{"formula": "Sr3Ga3TaSi2O14", "sg": "P321", "lab value": "a = 8.293, c = 5.078 Å (diffraction)", "xc": "r²SCANh", "cell parameter a [Å]": 8.289, "c-axis length [Å]": 5.069}
{"formula": "Li2In2GeS6", "sg": "Cc, #9", "lab value": "a = 12.165, b = 7.084, c = 12.131 Å (single crystal, 296 K, single-crystal diffraction, on the paper's own axes)", "xc": "PBE", "cell parameter a [Å]": 12.397, "b-axis length [Å]": 7.235, "c-axis length [Å]": 12.348, "β [deg]": 110.04}
{"formula": "rock-salt RbH", "sg": "Fm-3m", "lab value": "a = 6.04 Å (NaCl type (B1))", "xc": "r2SCAN", "cell parameter a [Å]": 6.008}
{"formula": "tetragonal SrC2", "sg": "I4/mmm", "lab value": "a = 4.11, c = 6.68 Å (tetragonal)", "xc": "r²SCAN-L", "cell parameter a [Å]": 4.079, "c-axis length [Å]": 6.776}
{"formula": "disilver chromate", "sg": "Pnma, #62", "lab value": "a = 10.065, b = 7.013, c = 5.538 Å (powder X-ray diffraction, on the paper's own axes)", "xc": "PBE", "cell parameter a [Å]": 10.286, "b-axis length [Å]": 7.006, "c-axis length [Å]": 5.651}
{"formula": "FeSi-type manganese silicide", "lab value": "a = 4.56 Å (cubic)", "xc": "vdW-DF-cx", "cell parameter a [Å]": 4.488}
{"formula": "SrCu2O2", "sg": "I41/amd, #141", "lab value": "a = 5.469, c = 9.826 Å (powder)", "xc": "PBEsol", "cell parameter a [Å]": 5.422, "c-axis length [Å]": 9.751}
{"formula": "α-FeP4", "sg": "P21/c", "xc": "r²SCAN0", "cell parameter a [Å]": 4.617, "b-axis length [Å]": 13.583, "c-axis length [Å]": 6.976, "β [deg]": 101.57}